DFT results

HSE06 run on NbAu2 (P6/mmm) finished: lattice constant a = 4.648 Å, lattice constant c = 2.744 Å [experiment: a = 4.63, c = 2.73 Å (diffraction)]